According to GFN1-xTB (tight binding), BAs in P63/mmc (-0.5% biaxial strain in the (0001) plane) has a calculated E_gap of 0.00 eV. Experimentally, unstrained BAs (zincblende, F-43m) has a band gap of 1.82 eV. According to HSE06@PBE, NaLiTaNbO6 in R3 (-1.5% biaxial strain in the (11-20) plane) has a calculated minimum direct band gap of 5.054 eV. At the DFT-PBEsol level, orthorhombic Zr₂SrCaO₆ in Cmmm shows a formation energy from the elements of -3.37 eV/atom. At the DFT (r2SCAN) level, trigonal AlScLi₂O₄ in P3̄m1 shows a volume per atom of 11.1 A^3/atom. At the SevenNet-0 (machine-learned potential) level, monoclinic TiAl₂Ba₃O₈ in Cm shows a formation energy from the elements of -2.85 eV/atom. At the DFT-PBEsol level, orthorhombic Sn₂GeSiO₈ in Cmmm (-2.4% [001] uniaxial strain) shows a lowest optical phonon frequency at Γ (imaginary shown as negative) of 118.6 cm-1, a one-third of the trace of the high-frequency dielectric tensor of 4.269 and a mean long-wavelength refractive index of 2.066. According to DFT-PBEsol, antifluorite Na₂Se has a mass per unit volume of 2.664 g/cm^3, a mean NN distance of 2.935 Å, a unit-cell edge length a of 6.779 Å and a mean bond length between the Na site and its 4 nearest neighbours of 2.935 Å. In the lab, Na2Se (Fm-3m) shows a density of 2.625 g/cm³ (283 K) and a = 6.809 Å (diffraction). According to DFT (r2SCAN), GdC2 in I4/mmm (remark: not the ground state) has a density of states within about 0.2 eV of the Fermi energy of 0.277 states/eV per atom, a Fermi-surface average of v_F of 8.364 10⁵ m/s, a spin polarisation near the Fermi level of -10.39 % and a maximum local spin moment of 6.762 μ_B. At the PET-OMAD-S (machine-learned potential) level, cubic TiSrO₃ (in the unit cell of BaTiO₃) shows a VRH shear modulus G of 94.40 GPa, an isotropic Young's modulus in the Voigt–Reuss–Hill (VRH) scheme of 229.6 GPa, an elastic stiffness c11 of 250.6 GPa, an elastic stiffness c12 of 76.83 GPa and an elastic stiffness c44 of 99.77 GPa. When unstrained TiSrO3 (Pm-3m) is measured, the shear modulus is 112.8 GPa (pulse-echo ultrasonics at ambient conditions), the Young's modulus is 267 GPa and the C44 is 124 GPa (single crystal). When unstrained TiSrO3 (cubic perovskite, Pm-3m) is measured, the C11 is 319 GPa (298 K). When unstrained TiSrO3 (cubic, Pm-3m) is measured, the C12 is 105 GPa. At the DFT-PBE level, rhombohedral MnPbO₂ in R3̄m shows a net magnetic moment μ of 0.98 μ_B/atom. At the DFT-PBEsol level, pyrite-type MgTe₂ in Pa3̄ shows a CBM effective mass of 0.41 m₀. At the DFT (LDA) level, orthorhombic HgCu₂SiTe₄ in Aem2 shows a polycrystalline transverse sound velocity of 1.886 km/s and a Debye temperature from elastic wave velocities of 209.4 K. According to DFT (r2SCAN), tetragonal CrO in P4₂/mmc (+0.8% biaxial strain parallel to (001)) has a net magnetic moment μ of 0.00 μ_B/atom. At the r²SCAN+rVV10 level, orthorhombic Zr₂CaBaO₆ in Cmmm shows a calculated E_gap of 3.70 eV. At the WC level, orthorhombic NiCo₅HfGe₆ in Cmm2 (P = 5 GPa) shows a density of states within about 0.4 eV of the Fermi energy of 0.687 states/eV per atom, a spin polarisation near the Fermi level of 2.09 % and a maximum local spin moment of 0.166 μ_B. At the DFT-PBEsol level, La4Y2O9 in R3 (+1% biaxial strain in the (0001) plane, other dimensions held) shows a mean NN distance of 2.336 Å, a distance from yttrium to the closest atom in its first coordination shell of 2.219 Å and a largest Y–ligand distance in the first coordination shell of 2.240 Å. According to DFT-PBEsol, cubic Cd₇Pt₃ in Im3̄m (in the unit cell of Pt₃In₇) has a density of states within about 0.4 eV of the Fermi energy of 0.392 states/eV per atom. According to DFT-PBEsol, monoclinic Cd₄SeTe₃ in Cm has a calculated minimum direct band gap of 0.354 eV. At the DFT-PBEsol level, cubic In₃AlP₄ in P4̄3m shows a volume per atom of 24.0 A^3/atom. At the MACE-MPA-0 (machine-learned potential) level, Y2CrN2O2 in P-6m2 (at 2.5 GPa) shows a volume per atom of 13.3 A^3/atom. According to HSE06@PBE, a 2D sheet of Ga₂SeS (isotropic in-plane strain of +2%) has a calculated E_gap of 2.39 eV. According to PET-OMat-S (machine-learned potential), In2AlAs3 in P3m1 (on the lattice of In2AlSb3) has a VRH shear modulus G of 22.04 GPa, an isotropic Young's modulus in the Voigt–Reuss–Hill (VRH) scheme of 44.90 GPa, an elastic stiffness c11 of 44.81 GPa, an elastic stiffness c12 of 1.53 GPa, an elastic stiffness c13 of -0.74 GPa and an elastic stiffness c33 of 50.16 GPa. According to DFT-PBEsol, cubic AlGa₃N₄ in P4̄3m (-0.8% biaxial strain parallel to (001)) (remark: without LO-TO splitting) has a maximum zone-center phonon frequency (no LO-TO splitting) of 699 cm-1. According to HSEsol, orthorhombic TiSiO₄ in Cmmm (-1.5% biaxial strain parallel to (001)) has a calculated minimum direct band gap of 2.628 eV.